Simulation summary

formula, space group, system, theory, result, experimental value
In2AlGaSe6, R3m, 2 + 2 superlattice, SevenNet-l3i5+D3(BJ) (machine-learned potential), volume per atom 25 Å³ per atom, -
monoclinic Zr₆Ga₂CN, C2/m, 1 + 1 superlattice, DFT-HSE06, theoretical energy band gap 0.0 eV, -
trigonal K₆OSeS, P3̄m1, 2 + 2 superlattice, CAM-B3LYP, median ħω of optical transitions 10.21 eV, -
orthorhombic YSi₃, Cmcm, -, TASK, density of electronic states g(E) within roughly 0.4 eV on either side of the Fermi level 0.295 states/eV per atom, -
orthorhombic BaSrFe₂Co₂P₄, C222, 1 + 1 superlattice, DFT-HSE06, theoretical energy band gap 0.0 eV, -
Cu3Ti-type Cu₃Sn, -, -, DFT-r2SCAN, a-axis lattice constant 4.281 Å; cell length b 5.476 Å; cell length c 4.789 Å; mass density 9.152 g/cm³; ⟨d_NN⟩ 2.609 Å; Cu–neighbour distance averaged over the 12 closest atoms 2.703 Å, "a = 4.32, b = 5.49, c = 4.74 Å (diffraction, on the paper's own axes), density 8.9 g/cm³ (orthorhombic Cu3Ti type)"
tetragonal Gd₄BiSbO₄, P4/mmm, 1 + 1 superlattice, MACE-MPA-0 (machine-learned potential), formation energy -2.8 eV per atom, -
tetragonal MoPd₃, I4/mmm, -, PET-OMat-S (machine-learned potential), formation energy -0.1 eV per atom, -
cubic Ca₃MgN, Pm3̄m, -, LAK, theoretical energy band gap 0.0 eV, -
chalcopyrite MgSnSb₂, -, -, DFT-HSE06, volume per atom 35 Å³ per atom, -
trigonal LiCoIrSi, P3m1, 3 + 3 superlattice, LDA (VWN), density of electronic states g(E) within roughly 0.4 eV on either side of the Fermi level 0.542 states/eV per atom, -
post-perovskite sodium zinc fluoride, -, -, MACE-MPA-0 (machine-learned potential), Hill shear modulus 27.88 GPa; E_VRH 71.89 GPa; ν_H 0.289; longitudinal sound velocity v_l (polycrystalline) 4.854 km/s; polycrystalline transverse sound velocity 2.642 km/s; Debye temperature Θ_D from the average sound velocity 382.3 K, -